Calculated properties

Compound, Symmetry, System, Functional, Remark, Result, measured
Ag2HgCl3I, P1, -, r2SCAN meta-GGA, without LO-TO splitting, top zone-centre optical mode 235 cm^-1, -
Rb2Li2TeSe, Imma, "+2% uniaxial strain along [001], other dimensions held", r2SCAN meta-GGA, -, mean nearest-neighbour distance 3.006 Å; shortest Te–neighbor distance in the first coordination shell 2.911 Å; longest Te–neighbour distance in the first coordination sphere 2.911 Å, -
BeCaSnSiP4, I-4, -, DFT (PBEsol), doubtful, static dielectric constant 14.2, -
Zn2Al7, P-31m, -, AM05, -, average volume per atom 15.8 Å^3/atom, -
CrAu4, C2/m, +4.5% biaxial strain in the (001) plane, DFT (PBEsol), -, longest Cr–neighbour distance in the first coordination sphere 2.962 Å; ε_⊥ (normal to the (001) plane) -5.388 %, -
Na2CuAs, Cmcm, -2% uniaxial strain along [001], DFT (PBEsol), -, strain energy per atom 1.394 meV per atom; σ_uniaxial (tensile > 0) -1.114 GPa, -
zircon-type LuVO4, I41/amd, -, r2SCAN meta-GGA, -, "lowest optical phonon frequency at Γ (imaginary shown as negative) 96.90 cm^-1; orientationally averaged electronic relative permittivity ε_r,∞ 4.143; directionally averaged long-wavelength refractive index 2.035; double refraction (n_e − n_o) 0.179", -
ScPdCuZn, F-43m, -, MACE-MPA-0 (machine-learned potential), -, arithmetic mean of the Voigt and Reuss shear moduli 20.79 GPa; VRH Young's modulus 58.15 GPa; elastic tensor component C11 103.0 GPa; elastic tensor component C12 91.39 GPa; elastic tensor component C44 45.23 GPa; Poisson's ratio (Hill) 0.398, -
LaPtAl4Ge2, R-3m, -, DFT-LDA, doubtful: it includes the strain energy of another functional's geometry, enthalpy of formation -0.70 eV atom⁻¹, -
La2NiCuC, P4/mmm, on the lattice of La2NiZnC, r2SCAN meta-GGA, -, N(E) within ~0.2 eV of E_F 0.804 states/eV per atom; largest single-site spin moment (m_max) 0.000 μB; directionally averaged bare plasma frequency 4.257 eV; Drude plasma frequency for light polarized in the basal plane 3.571 eV; Drude plasma energy ħω_p along the c axis 5.372 eV; directionally averaged resistivity–mean free path product 11.94 10⁻¹⁶ Ω m², -
InSe, C2/m, +0.75% biaxial strain in the (100) plane, HSE06+D3, -, calculated band-gap energy 1.82 eV, unstrained InSe (phase not stated): band gap 1.3 eV (300 K)
HfTi3Pd2, P4mm, -, r2SCAN meta-GGA, -, average volume per atom 16.8 Å^3/atom, -
BiSbO4, Cm, -, r2SCAN meta-GGA, -, static dielectric constant 15.4, "BiSbO4 (C2/c): static permittivity 19.3 (powder, microwave dielectric measurement)"
ScVO4, P2/c, -, r2SCAN meta-GGA, -, calculated band-gap energy 2.22 eV, "ScVO4 (I41/amd): optical gap 3.49 eV (77 K, lowest band of the luminescence excitation spectrum)"
Hf2TiSiC4, P3m1, -, DFT-LDA, -, harmonic mean of the directional hole effective masses 3.114 m_e, -
MgScCu4, F-43m, -, SevenNet-l3i5 (machine-learned potential), -, arithmetic mean of the Voigt and Reuss shear moduli 35.00 GPa; VRH Young's modulus 94.68 GPa; elastic tensor component C11 139.8 GPa; elastic tensor component C12 90.63 GPa; elastic tensor component C44 44.35 GPa; Poisson's ratio (Hill) 0.352, -
Au2InO4, I4_1/a, on the lattice of Cu2InO4, r2SCAN meta-GGA, -, N(E) within ~0.4 eV of E_F 0.405 states/eV per atom, -
SbO2At, Cmcm, +1% biaxial strain in the (001) plane, rVV10, doubtful, N(E) within ~0.2 eV of E_F 0.538 states/eV per atom, -
Y4CuIr3, Im-3m, -, DFT-LDA, -, N(E) within ~0.4 eV of E_F 0.488 states/eV per atom; formation energy referenced to the Pm-3m phases of YIr and YCu -30.27 meV per atom, -
ScAl3N4, P3m1, -, DD-r2SCANH, -, calculated band-gap energy 4.78 eV, -
Si3C, P-4m2, +0.8% biaxial strain in the (001) plane, DFT (PBEsol), -, N(E) within ~0.2 eV of E_F 0.139 states/eV per atom; Drude plasma frequency for light polarized in the basal plane 2.007 eV; in-plane ρ_0 × λ (⊥ c) 57.90 10⁻¹⁶ Ω m²; strain energy per atom 1.076 meV per atom; mean in-plane stress σ_∥ (positive = tensile) 1.657 GPa, -
NiSn, P63/mmc, on the lattice of IrSn, optB88-vdW, -, N(E) within ~0.2 eV of E_F 0.744 states/eV per atom; largest single-site spin moment (m_max) 0.000 μB, -
Sr4CdCuP2As2, Pm, -, MN12-L, -, N(E) within ~0.2 eV of E_F 0.393 states/eV per atom, -
W2Se3Te, Imm2, -, r2SCAN+rVV10, -, electron effective mass 0.46 m_e, -